Calculated properties

As measured, AuCaBi (F-43m) has a = 6.851 Å (diffraction). According to r2SCAN, half-Heusler AuCaBi has a lattice constant a of 6.906 Å, a density of 8.993 g/cm³, a mean distance to the nearest neighbour of 2.991 Å and a mean distance from Bi to its 4 nearest neighbours of 2.991 Å. At the r2SCAN level, Pt₈NiPd [P4/m] (-1.6% biaxial strain in the (001) plane) shows a lattice constant a of 6.073 Å, a density of 19.46 g/cm³ and a mean distance to the nearest neighbour of 2.663 Å. According to r2SCAN, LaPbSbO₆ [P312] (at 20 GPa) has a lattice constant a of 5.373 Å, a lattice constant c of 4.712 Å, a density of 7.946 g/cm³, a mean distance to the nearest neighbour of 2.015 Å, a shortest distance from Pb to its first shell of neighbours of 2.115 Å and a longest distance from Pb to its first shell of neighbours of 2.115 Å. At the r²SCAN+rVV10 level, Ge₂TeSe₄S₂ [C2] (-3% uniaxial strain along [010]) shows a lattice constant a of 6.385 Å, a lattice constant b of 10.68 Å, a lattice constant c of 6.247 Å, a density of 5.090 g/cm³, a mean distance to the nearest neighbour of 2.499 Å and a shortest distance from Se to its first shell of neighbours of 2.536 Å. When unstrained InN (P63mc) is measured, a = 3.533, c = 5.693 Å (300 K) and the density is 6.81 g/cm³ (298 K). At the r2SCAN level, InN (indium mononitride) (-1.6% uniaxial strain along [11-20]) shows a lattice constant a of 3.550 Å, a lattice constant c of 5.744 Å, a density of 6.902 g/cm³, a mean distance to the nearest neighbour of 2.156 Å, a shortest distance from N to its first shell of neighbours of 2.156 Å and a longest distance from N to its first shell of neighbours of 2.168 Å. According to r2SCAN, ordered Sc₀.₂₅In₀.₂₅Al₀.₅N [C2/m] (+1.6% biaxial strain in the (100) plane) has a lattice constant a of 10.17 Å, a lattice constant b of 3.112 Å, a lattice constant c of 5.344 Å, a density of 5.381 g/cm³, a mean distance to the nearest neighbour of 2.130 Å and a shortest distance from In to its first shell of neighbours of 2.274 Å. At the r2SCAN level, ordered Si₀.₅Ge₀.₁₂₅Sn₀.₃₇₅ [P2] shows a lattice constant a of 5.867 Å, a lattice constant b of 5.922 Å, a lattice constant c of 5.879 Å, a density of 4.399 g/cm³, a mean distance to the nearest neighbour of 2.488 Å and a β of the conventional cell of 90.36 °. At the r2SCAN level, ordered Hg₀.₅Zn₀.₅SnTe₂ [C2/m] shows a lattice constant a of 14.28 Å, a lattice constant b of 4.306 Å, a lattice constant c of 7.614 Å, a density of 7.324 g/cm³, a mean distance to the nearest neighbour of 2.975 Å and a β of the conventional cell of 100.9 °. At the HSE06 level, Cd3ZnS3Se [Pm] shows a lattice constant a of 6.721 Å, a lattice constant b of 4.106 Å, a lattice constant c of 7.196 Å, a density of 4.831 g/cm³, a mean distance to the nearest neighbour of 2.469 Å and a β of the conventional cell of 90.40 °. According to HSE06, Cd₂HgSe₃ [Cc] has a lattice constant a of 7.538 Å, a lattice constant b of 13.06 Å, a lattice constant c of 7.542 Å, a density of 6.287 g/cm³, a mean distance to the nearest neighbour of 2.662 Å and a β of the conventional cell of 109.5 °. In experiments on Nb3Au (Pm-3n), a = 5.21 Å (A15). According to r2SCAN, A15 Nb₃Au has a lattice constant a of 5.217 Å, a density of 11.12 g/cm³, a mean distance to the nearest neighbour of 2.686 Å and a mean distance from Nb to its 14 nearest neighbours of 3.032 Å. According to r2SCAN, La4Pd2Zn2BC [I4/mmm] has a lattice constant a of 7.610 Å, a lattice constant c of 8.063 Å, a density of 6.558 g/cm³, a mean distance to the nearest neighbour of 2.490 Å, a shortest distance from B to its first shell of neighbours of 1.941 Å and a longest distance from B to its first shell of neighbours of 1.941 Å. According to r2SCAN, AgSc₂AsSe₂ [I4̄m2] has a lattice constant a of 4.319 Å, a lattice constant c of 17.87 Å, a density of 4.292 g/cm³, a mean distance to the nearest neighbour of 2.600 Å, a shortest distance from As to its first shell of neighbours of 2.638 Å and a longest distance from As to its first shell of neighbours of 2.638 Å. According to r2SCAN, Mn₂FeNi [Pmm2] has a lattice constant a of 2.452 Å, a lattice constant b of 3.892 Å, a lattice constant c of 4.283 Å, a density of 9.116 g/cm³, a mean distance to the nearest neighbour of 2.400 Å and a shortest distance from Ni to its first shell of neighbours of 2.405 Å. Experiment gives AlSb (F-43m) a = 6.133 Å and a density of 4.218 g/cm³ (sphalerite). According to r2SCAN, AlSb (aluminium antimonide) has a lattice constant a of 6.184 Å, a density of 4.179 g/cm³, a mean distance to the nearest neighbour of 2.678 Å, a shortest distance from Sb to its first shell of neighbours of 2.678 Å and a longest distance from Sb to its first shell of neighbours of 2.678 Å. In the lab, Mn2SnS4 (Cmmm) shows a = 7.407, b = 10.475, c = 3.667 Å (single crystal, single-crystal and powder X-ray diffraction, on the paper's own axes). In the lab, Mn2SnS4 (tetragonal) shows a density of 4.15 g/cm³ (calculated from X-ray cell). At the HSE06 level, Mn2SnS4 [Cmmm] shows a lattice constant a of 7.432 Å, a lattice constant b of 10.49 Å, a lattice constant c of 3.671 Å, a density of 4.139 g/cm³, a mean distance to the nearest neighbour of 2.564 Å and a shortest distance from Sn to its first shell of neighbours of 2.537 Å.